Computed values

Formula	Symmetry	System	Method	Remark	Result	experiment
MgTi<sub>2</sub>B<sub>6</sub>	P6/mmm, No. 191	in the MgSc<sub>2</sub>B<sub>6</sub> lattice	HSE	-	DOS near E<sub>F</sub> (about ±0.2 eV) 0.197 states/eV per atom	-
BeZnSe2	Pmc21	-	DD-r2SCANH	-	theoretical direct band gap 3.901 eV	-
Ca<sub>4</sub>N<sub>2</sub>ClI	P-6m2, No. 187	-	MACE-MPA-0+D3(BJ) (machine-learned potential)	-	minimum optical phonon frequency ω<sub>min</sub> at the Γ point (imaginary modes negative) 64.34 cm^-1	-
GeSnSSe	Cm, No. 8	-	DFT-LDA	-	heat of formation -0.3 eV per atom	-
BaSrSe2O6	R-3	+1.5% uniaxial strain along [1-100], other dimensions held	r2SCANh	-	theoretical direct band gap 5.766 eV	-
NbZr3C2N2	Cmmm	-	AM05	-	DOS near E<sub>F</sub> (about ±0.2 eV) 0.316 states/eV per atom	-
orthorhombic AlInGa2As3Sb	Amm2	(001)-plane biaxial strain: +4.5%, cell clamped out of plane	HISS+SOC	-	theoretical E<sub>g</sub> 0.3 eV	-
In2HfO5	Cmcm	-	PET-OMAD-S (machine-learned potential)	-	V/N 14 Å3/atom	-
LiAgS	Pmn21	-	M06	-	theoretical E<sub>g</sub> 2.8 eV	-
TaVGe<sub>2</sub>Si<sub>2</sub>	Amm2, No. 38	-	mBEEF	-	V/N 14 Å3/atom	-
K2SrOsO6	Fm-3m	-	r2SCAN+D3(BJ)	-	V/N 15 Å3/atom	-
Mo<sub>3</sub>S<sub>5</sub>Se	P3m1, No. 156	-	GW (G0W0 from HSE06)	-	theoretical direct band gap 1.708 eV	-
FeCuP	P4/nmm, No. 129	-	SevenNet-l3i5 (machine-learned potential)	-	elastic modulus C<sub>11</sub> 177.9 GPa; elastic modulus C<sub>12</sub> 59.27 GPa; elastic modulus C<sub>13</sub> 89.44 GPa; elastic modulus C<sub>33</sub> 217.7 GPa; elastic modulus C<sub>44</sub> -33.67 GPa	-
Sn<sub>3</sub>Ge<sub>3</sub>Si<sub>4</sub>	R3m, No. 160	-	N12	-	DOS near E<sub>F</sub> (about ±0.2 eV) 0.061 states/eV per atom	-
YTi<sub>3</sub>	P6<sub>3</sub>/mmc, No. 194	-	optB88-vdW	-	V/N 20 Å3/atom	-
GaAl<sub>2</sub>N<sub>3</sub>	Imm2, No. 44	-	evGW@r2SCAN	-	theoretical direct band gap 5.175 eV	GaAl2N3 (alloy, P63mc): band gap 4.87 eV (film, optical transmittance and reflectance)
Y<sub>2</sub>Sc<sub>4</sub>In<sub>2</sub>PN	I4/mmm, No. 139	-	SevenNet-l3i5 (machine-learned potential)	doubtful: the cell and its end members may not have kept one structure	mixing energy relative to YSc<sub>2</sub>InN and YSc<sub>2</sub>InP in the P4/mmm structure -61.27 meV atom⁻¹	-
Na<sub>3</sub>H<sub>2</sub>F	I4/mmm, No. 139	-	r2SCAN+D4	-	theoretical E<sub>g</sub> 4.5 eV	-
Ti<sub>4</sub>Ta<sub>4</sub>Se<sub>3</sub>S	I4mm, No. 107	-	HSEsol	-	DOS near E<sub>F</sub> (about ±0.4 eV) 0.398 states/eV per atom	-
CaMgTe2	R-3m	-2.4% biaxial strain in the (0001) plane	GGA-PBEsol	-	strain-induced change in total energy 8.919 meV atom⁻¹; average of the two in-plane principal stresses (tension taken as positive) -2.161 GPa	-
CsRbZnSe	F-43m	on the lattice of CsRbZnTe	revM11	-	theoretical direct band gap 6.775 eV	-
Mg<sub>3</sub>ZnSe<sub>4</sub>	Amm2, No. 38	-	DFT-LDA	-	V/N 26 Å3/atom	-
In<sub>2</sub>Al<sub>2</sub>N<sub>3</sub>Sb	Pm, No. 6	-	r2SCAN-L	-	V/N 17 Å3/atom	-
W<sub>3</sub>Cu<sub>2</sub>	I4/mmm, No. 139	-	HSE	-	V/N 14 Å3/atom	-
Pd4NiAu	P4/mmm	-	DFT-LDA	doubtful	magnetic moment per atom 0.2 Bohr magnetons per atom	-
LiThNSe	R-3m, No. 166	+2.25% shear, axes [11-20] and [1-100]	r²SCAN	-	minimum optical phonon frequency ω<sub>min</sub> at the Γ point (imaginary modes negative) 83.00 cm^-1	-
Al<sub>6</sub>As<sub>5</sub>Sb	C222, No. 21	-	GGA-PBEsol	doubtful	one-third of the trace of the high-frequency dielectric tensor 10.13; orientation-averaged phonon thermal conductivity at 300 K 37.01 W m-1 K-1; average κ<sub>L</sub> at 300 K (isotopically pure) 37.30 W m-1 K-1; directionally averaged long-wavelength refractive index 3.183	-
hexagonal diamond Si	-	-	GFN1-xTB (tight binding)	without LO-TO splitting	maximum zone-center phonon frequency (no LO-TO splitting) 439 cm^-1	highest zone-centre phonon 516 cm⁻¹ (4-layer polytype, powder, Raman at room temperature)
InGaTe<sub>3</sub>	P2<sub>1</sub>/m, No. 11	-	rVV10	-	V/N 35 Å3/atom	-
SrLuAuS<sub>3</sub>	Cmcm, No. 63	-	HSE	-	crystallographic density D<sub>x</sub> 6.873 g/cm^3; mean nearest-neighbour distance 2.599 angstrom; cell parameter a 3.977 angstrom; length of lattice vector b 13.22 angstrom; c 10.22 angstrom; mean Lu-site bond distance (CN = 6) 2.760 angstrom	-
Nb<sub>4</sub>GePN<sub>2</sub>	P-6m2, No. 187	-	r²SCAN	-	V/N 14 Å3/atom	-
δ-GaSe	P63mc	-2% uniaxial strain along [1-100]	rVV10	-	strain-induced change in total energy 2.569 meV atom⁻¹; axial stress under uniaxial loading (tensile positive) -1.614 GPa	-